DFT-PBEsol run on orthorhombic niobium mononitride (space group Cmcm) finished: volume per atom = 10.6 Å^3/atom [measured: NbN (Fm-3m): volume = 10.57 Å³/atom (diffraction)]
r²SCAN+SOC run on tetragonal Hf2 In1 Sc4 Tl1 (space group P4/mmm) finished: D(E) averaged from about 0.4 eV below to about 0.4 eV above E_F = 0.949 states/eV per atom
DFT-r2SCAN run on orthorhombic Bi2 S7 Sr2 (space group Imma), at 4 gigapascals finished: lattice constant a = 9.980 Å, lattice parameter b = 10.62 Å, unit cell dimension c = 10.30 Å, density = 4.973 g/cm^3, average nearest-neighbour interatomic distance = 2.628 Å, shortest S–neighbor distance in the first coordination shell = 2.360 Å
MACE-MPA-0 (machine-learned potential) run on tetragonal magnesium metastannate (space group P4/mbm) finished: formation energy per atom = -1.89 eV atom⁻¹
optPBE-vdW run on NaAuTe2 (space group C2/m) finished: calculated band-gap energy = 0.00 eV
DD-RSH-CAM run on orthorhombic Ag2 Cl4 Cu1 Li1 (space group Pmm2) finished: calculated band-gap energy = 4.27 eV
DFT-HSE06 run on cubic ordered Sr₀.₂₅Ca₀.₇₅Po (space group Pm3̄m) finished: volume per atom = 36.4 Å^3/atom
DFT-r2SCAN run on tetragonal Mg2 S4 Sn1 (space group I4̄2m), under biaxial strain of +2.4% in the (100) plane finished: strain energy = 3.363 meV atom⁻¹, average in-plane normal stress (+ tensile, − compressive) = 0.888 GPa
WC run on rhombohedral lead zirconium oxide (space group R3̄c), applied [11̄00]–[0001] shear of +4.5% (remark: doubtful) finished: m_h* (harmonic average over directions) = 0.805 m0
DFT-PBEsol run on trigonal C5 Si4 W1 (space group P3m1) finished: formation energy per atom = -0.03 eV atom⁻¹
optB88-vdW run on rhombohedral Ag2 I6 Te1 (space group R3̄) finished: frequency of the lowest Γ-point optical mode (negative values denote imaginary frequencies) = 20.09 cm-1
DFT-r2SCAN run on orthorhombic Ca1 Sn2 Te3 (space group Immm) finished: B_0 = 43 GPa
r²SCAN+SOC run on tetragonal Au2 Mo3 (space group I4/mmm) finished: D(E) averaged from about 0.2 eV below to about 0.2 eV above E_F = 0.671 states/eV per atom
PET-OMAD-S (machine-learned potential) run on monoclinic ordered Cd₀.₈Zn₀.₂S₀.₂Te₀.₂Se₀.₆ (space group C2), ε_[010] = +1.6%, uniaxial finished: strain energy = 0.575 meV atom⁻¹, axial stress under uniaxial loading (tensile positive) = 0.439 GPa
PET-OMat-S (machine-learned potential) run on Li2NbVSe4 (space group P-6m2) finished: VRH shear modulus G = 39.66 GPa, Young's modulus (Voigt–Reuss–Hill average) = 98.30 GPa, second-order elastic constant C11 = 128.3 GPa, second-order elastic constant C12 = 45.28 GPa, second-order elastic constant C13 = 30.39 GPa, second-order elastic constant C33 = 103.1 GPa
PBEsol+DMFT run on delafossite copper(I) aluminate (space group R3̄m), ε_[0001] = -1%, uniaxial finished: largest long-lived d-shell local moment in the paramagnetic state = 0.007 μB, largest unscreened (instantaneous) d-shell local moment = 0.369 μB
DFT-PBEsol run on orthorhombic Ca1 Cd2 S1 Se2 (space group Imm2) finished: volume per atom = 28.8 Å^3/atom
RS-DDH run on monoclinic Cd1 Pb2 S2 Se1 (space group C2/m) finished: calculated band-gap energy = 0.82 eV
HISS+SOC run on tetragonal Ba4 Se10 Zr3 (space group I4/mmm) finished: calculated direct band gap = 1.273 eV
DFT-PBEsol run on rhombohedral B2 Ca1 Ge1 O6 (space group R3̄) finished: formation energy per atom = -2.50 eV atom⁻¹
AM05+U run on tetragonal ordered CaZr₀.₅Ti₀.₅O₃ (space group P4/mmm) finished: volume per atom = 12.8 Å^3/atom
r²SCAN+D3(BJ) run on C2H4N2O2 (space group P21/c), at 1.5 GPa finished: volume per atom = 8.1 Å^3/atom [measured: C2H4N2O2 (P21/c) at ambient pressure: volume = 8.97 Å³/atom (100 K, diffraction)]
B3PW91 run on cubic krypton (space group Im3̄m) finished: calculated direct band gap = 9.215 eV [measured: Kr (solid, Fm-3m): band gap = 11.7 eV (from Wannier series limit, n=2 and 3 lines, optical exciton series)]
DFT-r2SCAN run on TiTa2NiSi4 (space group Pmm2), at 6 GPa (remark: doubtful: it relaxed to a cell whose proportions differ from the given one's by over 8%) finished: volume per atom = 14.0 Å^3/atom
DFT-r2SCAN run on monoclinic Mn1 O4 Ti1 (space group P2₁/c) finished: lattice constant a = 5.362 Å, lattice parameter b = 4.509 Å, unit cell dimension c = 5.344 Å, density = 4.694 g/cm^3, average nearest-neighbour interatomic distance = 1.893 Å, cell angle beta (conventional cell) = 114.0 °
DFT-r2SCAN run on tetragonal Cr1 Ti8 (space group I4/mmm) finished: density = 4.850 g/cm^3, average nearest-neighbour interatomic distance = 2.676 Å, lattice constant a = 9.762 Å, unit cell dimension c = 3.125 Å, d_avg (Ti site to first-shell neighbours) = 2.905 Å
DFT-HSE06 run on D1a WNi₄ finished: D(E) averaged from about 0.2 eV below to about 0.2 eV above E_F = 0.515 states/eV per atom, VRH shear modulus G = 102.9 GPa, Young's modulus (Voigt–Reuss–Hill average) = 272.4 GPa, second-order elastic constant C11 = 360.1 GPa, second-order elastic constant C12 = 188.6 GPa, second-order elastic constant C13 = 218.5 GPa [measured: WNi4 (alloy, Fm-3m): Young's modulus = 253 GPa (film, nanoindentation)]
MACE-MPA-0+D3(BJ) (machine-learned potential) run on rhombohedral ordered PbHgS₁.₅Se₀.₅ (space group R3m) finished: volume per atom = 23.7 Å^3/atom
DFT-HSE06 run on rhombohedral Li7 O6 Ta1 (space group R3), ε_biax = +1% in the (101̄0) plane, all other strains zero finished: average nearest-neighbour interatomic distance = 1.930 Å, shortest O–neighbor distance in the first coordination shell = 1.868 Å, longest O bond length in the first coordination shell = 2.081 Å
DFT-PBEsol run on Ir3AgCu4 (space group Cm), +1% biaxial strain in the (001) plane, other dimensions held finished: D(E) averaged from about 0.2 eV below to about 0.2 eV above E_F = 1.072 states/eV per atom, strain energy = 4.038 meV atom⁻¹, average in-plane normal stress (+ tensile, − compressive) = 4.656 GPa
DFT-HSE06 run on Co2ZrSi2 (space group I4/mmm), -3% uniaxial strain along [100], other dimensions held finished: D(E) averaged from about 0.2 eV below to about 0.2 eV above E_F = 0.279 states/eV per atom
optB86b-vdW run on cubic Fe1 Pd1 (space group Pm3̄m) (remark: not the ground state) finished: D(E) averaged from about 0.2 eV below to about 0.2 eV above E_F = 1.456 states/eV per atom, ⟨v_F⟩ = 2.748 10⁵ m/s, spin polarization ratio near the Fermi energy = -85.99 %, second-order elastic constant C11 = 124.0 GPa, second-order elastic constant C12 = 195.3 GPa, second-order elastic constant C44 = 75.28 GPa